Simulation summary

| formula | symmetry | case | theory | calculated band gap [eV] | measured |
|---|---|---|---|---|---|
| GaSe | P63/mmc | started as NiAs type | r²SCAN+rVV10 | 0.00 | GaSe (P-6m2): band gap 2.0 eV (300 K) |